DFT results

According to r2SCAN meta-GGA, the (11-20) facet of Cu1 Sn1 Zr1 (P-6m2) (thickness t = 6.6 Å) has an average nearest-neighbor distance of 2.671 angstrom, an extent of the slab's atomic coordinates along the surface normal of 4.753 angstrom and a minimum interatomic distance of 2.491 angstrom.
At the BEEF-vdW level, the (110) facet of F6 Na1 Rb2 Ru1 (Fm-3m) (thickness t = 12.0 Å) (remark: doubtful: it includes the strain energy of another functional's geometry) shows a specific surface energy of 0.48 J m-2.
According to MACE-MPA-0 (machine-learned potential), Mg2ZrO4 (C2/m) has an enthalpy of formation of -3.07 eV/atom.
According to r2SCAN meta-GGA, the (100) surface of Sc4FeRh3 (I4/mmm) (6.7 Å film) (remark: doubtful) has an E_vac − EF of 4.00 eV.
According to DFT-LDA, an O atom occupying a N lattice site (O_N) (next to 3 V and 3 W) in Cr1 N4 V2 W1 (P-6m2) (1 in every 16 substituted) has a mean density of states in a window of roughly ±0.4 eV centred on EF of 0.558 states/eV per atom.
At the HSE06 hybrid DFT level, an In atom occupying a Mg lattice site (InMg) in Mg1 O2 (Pa-3) (25% In doping) shows a computed maximum bandgap in the neighbourhood of the Fermi energy of 3.544 eV, a computed HOMO-LUMO energy gap ΔEHL of 3.544 eV, a total magnetization of the cell of 1 μB and a max. atomic spin moment ms of 0.442 μB. In experiments on Mg1 O2 (Pa-3), the optical gap is 4.41 eV (nanostructure, UV-Vis absorption).
According to DFT (PBEsol), the neutral Te self-interstitial (Te_i) in Ag1 La1 S2 Sr1 Te1 (Cmcm) (relative to the pure elements, supercell of 36 atoms) has an E_f of 1.05 eV.
According to r²SCAN+SOC, Hf1 Mo1 Si2 Zr1 (Cmmm) has a cell volume per atom of 16.8 Å³/atom.
According to SevenNet-0 (machine-learned potential), the (11-20) facet of Ge1 I1 O6 Rb1 (P312) (thickness t = 10.1 Å) has a specific surface energy of 0.63 J m-2.
According to r2SCAN meta-GGA, the (100) facet of N1 Ta1 W1 (P4/nmm) (thickness t = 9.2 Å) has an E_vac − EF of 3.83 eV.
At the r2SCAN meta-GGA level, the (110) facet of Gd2 O1 S2 (P2_1/c) (thickness t = 10.6 Å) shows an electron affinity (EA) of 2.62 eV.
According to N12, Ba4 I4 Po1 (C2/m) has a computed energy gap of 0.00 eV.
According to DFT (PBEsol), the (010) facet of Pb4 Se4 Sn1 Te1 (Cm) (thickness t = 8.7 Å) has an electron affinity (EA) of 3.81 eV.
At the TM level, Cs3 H6 Ir1 (Fm-3m) shows an electron effective mass of 0.53 m_e.
According to r2SCAN meta-GGA, ordered Ba0.5Sr1.5Au3 (Amm2) has a computed energy gap of 0.00 eV.
According to r2SCAN meta-GGA, the (11-20) facet of ordered Hg0.4Zn0.6Se0.4Te0.6 (R3m) (thickness t = 8.6 Å) has a specific surface energy of 0.25 J m-2.
According to DFT-LDA, the (10-11) surface of KBS2 (R-3c) (10.7 Å film) has a computed energy gap of 2.35 eV.
According to MACE-MPA-0 (machine-learned potential), a Sn atom occupying a P lattice site (SnP) in hexagonal Cu3P (1 in every 6 substituted) has a ΔE_sub of 0.83 eV.
At the DFT-LDA level, a 2D slab of Hf1 S2 (R-3m) (3-layer) shows a direction-averaged hole mass mh (harmonic mean) of 0.232 m_e.
At the HSE06 hybrid DFT level, the (110) facet of Au1 Bi2 In6 (P2/m) (thickness t = 7.6 Å) shows a mean density of states in a window of roughly ±0.2 eV centred on EF of 0.248 states/eV per atom.
According to DFT (PBEsol), a neutral vacancy on the Sn sublattice (VSn) in La6 Sb1 Sn1 (P4/mmm) (32 atoms/cell) has a mean density of states in a window of roughly ±0.4 eV centred on EF of 1.207 states/eV per atom.
At the r2SCAN meta-GGA level, the (10-10) facet of Al3 Ge2 Mg3 Pt1 (P-62m) (thickness t = 17.5 Å) shows an E_vac − EF of 3.95 eV.
At the HSE06 hybrid DFT level, Ir4As4Te3Se (R3) shows a density ρ of 11.12 g/cc, an average nearest-neighbor distance of 2.506 angstrom, an a-axis length of 8.617 angstrom, a length of lattice vector c of 10.66 angstrom, an average distance between Te and its 4 nearest neighbours of 2.598 angstrom and an average distance between Se and its 4 nearest neighbours of 2.555 angstrom.
At the r2SCAN meta-GGA level, the (100) surface of LaTaGe (P4/nmm) (6.1 Å film) shows an average nearest-neighbor distance of 2.844 angstrom, an extent of the slab's atomic coordinates along the surface normal of 4.526 angstrom and a minimum interatomic distance of 2.704 angstrom.